ordered MnSi₀.₅Ge₀.₅ (space group P2₁) was studied in PET-OMat-S (machine-learned potential), where its GH equals 95.99 GPa and its VRH Young's modulus equals 222.9 GPa.
Experiment gives SrTiO3 (Pm-3m) a shear modulus of 117 GPa (perovskite, isotropic aggregate value), a Young's modulus of 285 GPa, a C11 of 315.6 GPa (single crystal, 300 K), a C12 of 102 GPa (single crystal) and a C44 of 123.6 GPa (cubic, single crystal). cubic SrTiO3 (space group Pm-3m) was studied in AM05+U, where its GH equals 114.5 GPa, its VRH Young's modulus equals 282.6 GPa, its C11 equals 337.3 GPa, its C12 equals 96.47 GPa and its C44 equals 110.8 GPa.
Within PET-OMat-S (machine-learned potential), ordered AlAs₀.₂₅Sb₀.₇₅ (space group P4̄3m) is found to have a GH of 30.34 GPa, a VRH Young's modulus of 76.15 GPa, a C11 of 79.65 GPa, a C12 of 37.89 GPa, a C44 of 38.97 GPa and an ω_max(Γ) of the simulation cell of 341.2 cm^-1.
Within SevenNet-0 (machine-learned potential), ScIn₂GaO₆ (space group R3) is found to have a GH of 60.76 GPa, a VRH Young's modulus of 162.2 GPa, a C11 of 272.5 GPa, a C12 of 144.1 GPa, a C13 of 110.7 GPa and a C33 of 216.3 GPa.
Within SevenNet-0 (machine-learned potential), Y₃InP₃N (space group P4/mmm) is found to have a GH of 42.10 GPa, a VRH Young's modulus of 109.4 GPa, an ω_max(Γ) of the simulation cell of 316.3 cm^-1, a Poisson's ratio (Hill) of 0.300, a longitudinal wave speed cL in a polycrystal of 5.556 km s⁻¹ and a vt (polycrystal) of 2.971 km s⁻¹.
Al2In2P2AsSb (space group Pmm2) was studied in PET-MAD-S 1.6+D3(BJ) (machine-learned potential), where its GH equals 31.56 GPa, its VRH Young's modulus equals 81.37 GPa, its ω_max(Γ) of the simulation cell equals 388.6 cm^-1, its ΔH_mix relative to In₄P₂AsSb (Pmm2) and Al₄P₂AsSb (Pmm2) equals 15.31 meV/atom, its Poisson's ratio (Hill) equals 0.289 and its theoretical Vickers hardness (Hv, empirical model) equals 4.766 GPa.
In₂Al₂P₃Sb (space group Amm2) was studied in PET-OMAD-S (machine-learned potential), where its GH equals 29.66 GPa, its VRH Young's modulus equals 77.10 GPa, its Poisson's ratio (Hill) equals 0.300, its theoretical Vickers hardness (Hv, empirical model) equals 4.478 GPa, its longitudinal wave speed cL in a polycrystal equals 4.987 km s⁻¹ and its vt (polycrystal) equals 2.667 km s⁻¹.
W₂Ta₂SeSTe₆ (space group Pm) was studied in MACE-MPA-0 (machine-learned potential), where its GH equals 14.60 GPa, its VRH Young's modulus equals 36.19 GPa, its ω_max(Γ) of the simulation cell equals 252.1 cm^-1, its ΔH_mix relative to WTaSeTe₃ (Pm) and WTaSTe₃ (Pm) equals 4.211 meV/atom, its Poisson's ratio (Hill) equals 0.240 and its longitudinal wave speed cL in a polycrystal equals 2.263 km s⁻¹.
ordered W₀.₅Mo₀.₅N (space group P3m1) was studied in PET-OMAD-S (machine-learned potential), where its GH equals 63.59 GPa, its VRH Young's modulus equals 177.0 GPa, its C11 equals 303.0 GPa, its C12 equals 198.2 GPa, its C13 equals 256.2 GPa and its C33 equals 618.6 GPa.
L12 Pd₃Au (space group Pm3̄m) was studied in PET-OMat-S (machine-learned potential), where its GH equals 38.00 GPa, its VRH Young's modulus equals 105.7 GPa, its mixing energy relative to Pd and Au in the Fm3̄m structure equals -65.62 meV/atom, its Poisson's ratio (Hill) equals 0.391, its longitudinal wave speed cL in a polycrystal equals 3.969 km s⁻¹ and its vt (polycrystal) equals 1.680 km s⁻¹.
Within MACE-MPA-0 (machine-learned potential), Ga5P4As (space group R3m) is found to have a GH of 41.38 GPa, a VRH Young's modulus of 105.6 GPa, a C11 of 139.5 GPa, a C12 of 51.53 GPa, a C13 of 44.58 GPa and a C33 of 146.8 GPa.
ordered Sr₀.₅Ca₀.₅Cl₂ (space group R3̄m) was studied in MACE-MPA-0 (machine-learned potential), where its GH equals 10.87 GPa, its VRH Young's modulus equals 29.86 GPa, its C11 equals 54.27 GPa, its C12 equals 29.67 GPa, its C13 equals 35.07 GPa and its C33 equals 47.25 GPa.
Experimentally, WO3 (phase not stated) has a Debye temperature of 380 K (1 to 55 K, calorimetric, heat capacity). Within PBE+U, WO₃ (space group Cmcm) is found to have a GH of 64.51 GPa, a VRH Young's modulus of 169.0 GPa, a Poisson's ratio (Hill) of 0.310, a longitudinal wave speed cL in a polycrystal of 5.914 km s⁻¹, a vt (polycrystal) of 3.104 km s⁻¹ and a Debye temperature ΘD from the average sound velocity of 425.1 K.
Within PBEsol, GaAlS₃ (space group Cc) is found to have a GH of 24.24 GPa, a VRH Young's modulus of 58.95 GPa, a Poisson's ratio (Hill) of 0.216, a longitudinal wave speed cL in a polycrystal of 4.712 km s⁻¹ and a vt (polycrystal) of 2.837 km s⁻¹.
SnGeSi2O8 (space group C2) was studied in MACE-MPA-0 (machine-learned potential), where its GH equals 24.59 GPa, its VRH Young's modulus equals 50.40 GPa, its ω_max(Γ) of the simulation cell equals 1042 cm^-1 and its ΔH_mix relative to SnSiO₄ (C2221) and GeSiO₄ (C2221) equals -0.806 meV/atom.
TaWMo₁₀ (space group I4/mmm) was studied in EAM (force field), where its GH equals 120.7 GPa, its VRH Young's modulus equals 314.4 GPa, its ω_max(Γ) of the simulation cell equals 280.7 cm^-1 and its ΔH_mix relative to WMo₅ (P4/mmm) and TaMo₅ (P4/mmm) equals -5.310 meV/atom.
Cs₂CdSeSO₆ (space group R3m) was studied in PBEsol, where its GH equals 18.36 GPa, its VRH Young's modulus equals 47.60 GPa, its ω_max(Γ) of the simulation cell equals 900.1 cm^-1, its ΔH_mix relative to Cs₂CdSe₂O₆ (R3̄m) and Cs₂CdS₂O₆ (R3̄m) equals 1.956 meV/atom, its Poisson's ratio (Hill) equals 0.296 and its longitudinal wave speed cL in a polycrystal equals 3.589 km s⁻¹.
Rh₂CoNiTiAl₃ (space group Amm2) was studied in PET-OMat-S (machine-learned potential), where its GH equals 48.18 GPa, its VRH Young's modulus equals 132.1 GPa, its ω_max(Γ) of the simulation cell equals 398.0 cm^-1, its Poisson's ratio (Hill) equals 0.371, its longitudinal wave speed cL in a polycrystal equals 5.748 km s⁻¹ and its vt (polycrystal) equals 2.605 km s⁻¹.
Within PET-OMat-S+D3(BJ) (machine-learned potential), Hg₂ZnS₂Se (space group P3m1) is found to have a GH of 18.07 GPa, a VRH Young's modulus of 48.94 GPa, a C11 of 79.78 GPa, a C12 of 39.28 GPa, a C13 of 42.10 GPa and a C33 of 102.2 GPa.
La2Al3Ru (space group R-3m) was studied in PET-OMat-S (machine-learned potential), where its GH equals 34.41 GPa, its VRH Young's modulus equals 89.69 GPa, its ω_max(Γ) of the simulation cell equals 286.6 cm^-1, its ΔH_mix relative to LaRu₂ (Fd3̄m) and LaAl₂ (Fd3̄m) equals -50.93 meV/atom, its Poisson's ratio (Hill) equals 0.303 and its longitudinal wave speed cL in a polycrystal equals 4.481 km s⁻¹.
Within MACE-MPA-0 (machine-learned potential), Rh₂CdPb₃ (space group Fmm2) is found to have a GH of 26.61 GPa and a VRH Young's modulus of 71.58 GPa.
Within PET-MAD-S 1.6 (machine-learned potential), GeC₃Si₁₂ (space group I4̄m2) is found to have a GH of 71.28 GPa, a VRH Young's modulus of 176.7 GPa, an ω_max(Γ) of the simulation cell of 686.4 cm^-1 and a ΔH_mix relative to GeSi₃ (P4̄m2) and CSi₃ (P4̄m2) of 74.67 meV/atom.
Measurements on ScAlO3 (Pnma) find a transverse speed of sound of 4.86 km/s (polycrystal, bulk density 4.15 g/cm3). Measurements on ScAlO3 (perovskite, Pnma) find a shear modulus of 140 GPa (isotropic aggregate) and a longitudinal speed of sound of 10.08 km/s (isotropic aggregate). Within MACE-MPA-0 (machine-learned potential), ScAlO₃ (space group Cm) is found to have a GH of 74.39 GPa, a VRH Young's modulus of 188.2 GPa, an ω_max(Γ) of the simulation cell of 769.1 cm^-1, a Poisson's ratio (Hill) of 0.265, a longitudinal wave speed cL in a polycrystal of 7.953 km s⁻¹ and a vt (polycrystal) of 4.498 km s⁻¹.
RuWO5 (space group Amm2) was studied in PET-OMAD-S (machine-learned potential), where its GH equals 88.27 GPa and its VRH Young's modulus equals 231.9 GPa.
Within PBE, ordered Ta₀.₅Nb₀.₅Te₄ (space group P422) is found to have a GH of 22.06 GPa, a VRH Young's modulus of 54.47 GPa, an ω_max(Γ) of the simulation cell of 213.8 cm^-1, a Poisson's ratio (Hill) of 0.235, a longitudinal wave speed cL in a polycrystal of 3.037 km s⁻¹ and a vt (polycrystal) of 1.788 km s⁻¹.
Sn₂Ge₂Se₃Te (space group Pm) was studied in LDA, where its GH equals 22.01 GPa, its VRH Young's modulus equals 54.90 GPa and its Poisson's ratio (Hill) equals 0.247.
Within PET-OMAD-S (machine-learned potential), InGa₃N₃As (space group Cm) is found to have a GH of 42.20 GPa, a VRH Young's modulus of 109.2 GPa, an ω_max(Γ) of the simulation cell of 707.8 cm^-1, a Poisson's ratio (Hill) of 0.294, a longitudinal wave speed cL in a polycrystal of 5.063 km s⁻¹ and a vt (polycrystal) of 2.737 km s⁻¹.
Al₂NP (space group R3m) was studied in MACE-MPA-0 (machine-learned potential), where its GH equals 53.11 GPa, its VRH Young's modulus equals 137.8 GPa, its C11 equals 174.6 GPa, its C12 equals 76.63 GPa, its C13 equals 67.11 GPa and its C33 equals 262.1 GPa.
Within SevenNet-0 (machine-learned potential), ScGa3O6 (space group R3) is found to have a GH of 72.47 GPa, a VRH Young's modulus of 192.9 GPa, a C11 of 319.3 GPa, a C12 of 162.9 GPa, a C13 of 120.6 GPa and a C33 of 279.5 GPa.
Within PET-OMat-S (machine-learned potential), Ge₆Si₃C (space group Cm) is found to have a GH of 55.10 GPa, a VRH Young's modulus of 133.4 GPa, an ω_max(Γ) of the simulation cell of 608.6 cm^-1 and a ΔH_mix relative to Ge₃Si₂ (Cm) and Ge₃C₂ (Cm) of 48.06 meV/atom.
Sn₃Si₄Ge₇ (space group R3m) was studied in GFN1-xTB (tight binding), where its GH equals 28.54 GPa, its VRH Young's modulus equals 75.03 GPa, its C11 equals 108.1 GPa, its C12 equals 47.62 GPa, its C13 equals 43.27 GPa and its C33 equals 122.3 GPa.
BiSbSeTe₂ (space group P2/m) was studied in PET-OMat-S+D3(BJ) (machine-learned potential), where its GH equals 16.34 GPa, its VRH Young's modulus equals 42.20 GPa and its Poisson's ratio (Hill) equals 0.291.